{"formula": "defect chalcopyrite mercury gallium telluride", "xc": "DFT (PBEsol)", "volume [Å³ per atom]": 31.3}
{"formula": "ω-titanium", "case": "-0.5% strain applied along the [1-100] axis", "xc": "DFT-LDA", "volume [Å³ per atom]": 15.8, "experiment": "unstrained Ti (P63/mmc): volume 17.66 Å³/atom (diffraction)"}
{"formula": "strontium hexaboride", "sg": "Pm-3m", "xc": "PET-OMAD-S (machine-learned potential)", "volume [Å³ per atom]": 10.4}
{"formula": "YScB4", "sg": "Pmmm", "xc": "PET-OMAD-S (machine-learned potential)", "volume [Å³ per atom]": 10.9}
{"formula": "InAlPAs", "sg": "P3m1", "case": "biaxially strained by +1.5% in the (0001) plane", "xc": "DFT (PBEsol)", "volume [Å³ per atom]": 24.6}
{"formula": "TiTaRhAl", "sg": "P4mm", "xc": "DFT (PBE)", "volume [Å³ per atom]": 16.1}
{"formula": "B3 beryllium telluride", "case": "at 2 GPa", "xc": "DFT (PBEsol)", "volume [Å³ per atom]": 21.4}
{"formula": "RbAgBr2", "sg": "P4/mmm", "xc": "DFT (PBEsol)", "volume [Å³ per atom]": 30.7}
{"formula": "AlB2-type titanium diboride", "sg": "P6/mmm", "xc": "DFT-LDA", "volume [Å³ per atom]": 8.2, "experiment": "volume 8.59 Å³/atom (diffraction)"}
{"formula": "Föppl-structure lithium peroxide", "xc": "SCAN", "volume [Å³ per atom]": 7.9, "experiment": "volume 8.47 Å³/atom (diffraction)"}
{"formula": "NbTaMo2", "sg": "Fm-3m", "xc": "LAK", "volume [Å³ per atom]": 17.4}
{"formula": "InGaN2", "sg": "R-3m", "xc": "GFN1-xTB (tight binding)", "volume [Å³ per atom]": 12.6}